DFT-HSE06 run on cubic tin dioxide (space group Pa-3), Ir dopant on a Sn site, 1 out of 8 (remark: doubtful) finished: computed widest DOS gap near the Fermi level E_F = 1.457 eV [measured: undoped SnO2 (rutile, P42/mnm): band gap = 3.8 eV (powder, UV-vis-NIR diffuse reflectance)]
DFT-PBEsol run on Nb2Al3 (space group C2/m) finished: ΔH_f = -0.3 eV per atom
r2SCAN+SOC run on Ta2IrAl3 (space group P63/mmc) finished: average DOS within approximately ±0.4 eV of the Fermi level = 0.497 states/eV per atom
HSE12 run on Ga2AlAsSe3 (space group Cm), (010) slab, 7.7 Å slab (remark: doubtful: the cells may differ in a second way, such as a distortion that only some of them made, so their differences needn't come from the stated change) finished: electron affinity χ = 3.8 eV
r2SCAN+rVV10 run on Ca2Ni3GaSi4 (space group C222), Ag substituting for Ni (4-fold site), 1 in 9 finished: average DOS within approximately ±0.4 eV of the Fermi level = 0.342 states/eV per atom
DFT-r2SCAN run on La2RuPt3P4 (space group P-4m2), neutral vacancy on the La sublattice, 30-atom supercell, referenced to the pure elements finished: formation energy E_f = 4.6 eV
DFT-r2SCAN run on gamma-copper molybdate, In dopant on a Cu site (site 2 of 3), 1 out of 6 finished: substitutional energy = -2.2 eV
DFT-HSE06 run on In2Ga5AlP8 (space group P3m1) finished: computed widest DOS gap near the Fermi level E_F = 1.555 eV, computed HOMO-LUMO gap = 1.555 eV